First-principles data

We ran PBEsol on B2 nickel monoaluminide and found that its density of states within about 0.2 eV of the Fermi energy is 0.425 states/eV per atom.
We ran LDA (VWN) on skippenite (Bi2Se2Te) and found that its computed band gap Eg is 0.43 eV. In experiments on Bi2Se2Te (alloy, R-3m), the band gap is 0.25 eV (ARPES at 10-80 K).
We ran PBEsol on TaNbC2 (space group P-6) (remark: doubtful: the cell's symmetry or starting geometry may have kept it from a lower structure) and found that its density of states within about 0.4 eV of the Fermi energy is 0.589 states/eV per atom.
We ran PBE on Sn substituting for Al in Al2SbAs (space group P-4m2) (1 in 16) and found that its substitution energy is 1.23 eV.